Computed values

- rock-salt MgO: r2SCAN+rVV10 lattice constant a 4.195 Å [experiment: a = 4.21 Å (powder, X-ray diffraction)]
- Pt$_{3}$Zn, (111) slab, thickness ~9 Å, Ga replacing the outermost Zn atoms: WC density of states within about 0.2 eV of the Fermi level 0.853 states/eV per atom
- chalcopyrite CuAlSe$_{2}$ (110) surface (space group I-42d), thickness t = 3.9 Å: DFT (PBEsol) ionization potential 5.86 eV
- zinc-blende TiC (110) surface (space group F-43m), thickness t = 5.0 Å: r2SCAN meta-GGA (remark: doubtful: it includes the strain energy of another functional's geometry) surface energy 2.13 J/m² [experiment: TiC (Fm-3m): mean surface energy = 1.19 J/m² (polycrystal)]
- ordered Hf$_{0.5}$Ti$_{0.5}$S$_{0.5}$Se$_{1.5}$ (space group P3m1), neutral S vacancy (VS), vs. pure elements, 24 atoms/cell: vdW-DF-cx (remark: doubtful: it includes the strain energy of another functional's geometry) formation energy 3.41 eV
- ordered W$_{0.75}$Mo$_{0.25}$Si$_{2}$ (space group Cmmm), As-on-Si substitution (AsSi) (next to 1 Mo, 5 Si and 4 W), site fraction 1/24: PET-OMat-S (machine-learned potential) substitution energy 1.14 eV
- ordered Zr$_{0.5}$Hf$_{0.5}$S$_{1.5}$Se$_{0.5}$ (space group P3m1), Bi-on-Se substitution (BiSe), site fraction 1/4: DFT (PBEsol) theoretical gap between filled and empty levels 0.000 eV
- VW2Ge6 (space group C2/m): DFT (PBE) density of states within about 0.4 eV of the Fermi level 0.361 states/eV per atom
- Hf$_{2}$ZrSe$_{6}$ (space group P-31m): PBE+D3(BJ) lattice constant a 6.450 Å, lattice constant c 6.071 Å, density 6.999 g/cm³, mean distance to the nearest neighbour 2.671 Å, mean spacing of the layers 6.072 Å
- Ni$_{2}$B (space group I4/mcm): DFT-LDA density of states within about 0.2 eV of the Fermi level 0.633 states/eV per atom
- CdCl2-type NiI$_{2}$ (space group R-3m), ultrathin sheet, 2 monolayers: DFT-LDA (remark: not the ground state) largest spin moment on one atom 1.165 μB
- In2Ga2SbP3 (space group Cmm2): PBE+D3 volume 25.6 Å³ per atom